Calculated properties

AgPt2Ru3 (Cm) by PBEsol → V/N 14.4 A^3/atom
Cu12NiPt (P-1) by GFN1-xTB (tight binding) → V/N 14.0 A^3/atom
CaCu5-type Co5Y, +0.5% axial strain in the [11-20] direction by PET-OMat-S (machine-learned potential) → V/N 13.7 A^3/atom [experimental value: unstrained Co5Y (P6/mmm): volume 13.88 Å³/atom (diffraction)]
GaIn7P5Sb3 (R3m), +1.5% biaxial strain parallel to (0001) by PBEsol → V/N 28.5 A^3/atom
Ni3V (R-3m) by PBEsol → V/N 10.8 A^3/atom [experimental value: Ni3V (I4/mmm): volume 11.14 Å³/atom (diffraction)]
MgZnPb4Sn2Se4S4 (Pm), at 8 GPa by PET-MAD-S 1.6 (machine-learned potential) → V/N 22.3 A^3/atom
Nb5Ti2 (C2/m) by PBEsol → V/N 17.2 A^3/atom
CdPbSe4Sn2 (Cmmm) by PBEsol → V/N 25.7 A^3/atom
μ-Nb6Fe7 (R-3m) by SevenNet-l3i5 (machine-learned potential) → V/N 14.2 A^3/atom
HfMn2AsP (I4mm) by r2SCAN → V/N 13.8 A^3/atom
AuCo2CuPt4 (P4mm), -3% biaxial strain parallel to (110) by EAM (force field) → V/N 13.4 A^3/atom
Ni2AuIn (P4/mmm) by r2SCAN → V/N 14.5 A^3/atom
AgBaGaMg (R3m) by r2SCAN → V/N 28.4 A^3/atom
La4NiAg2Ga (R-3m) by SevenNet-l3i5 (machine-learned potential) → V/N 26.4 A^3/atom
S4TaTe4W3 (Pm) by rev-vdW-DF2 → V/N 22.2 A^3/atom
Al2Ga2InP5 (I-4m2) by r2SCAN → V/N 21.3 A^3/atom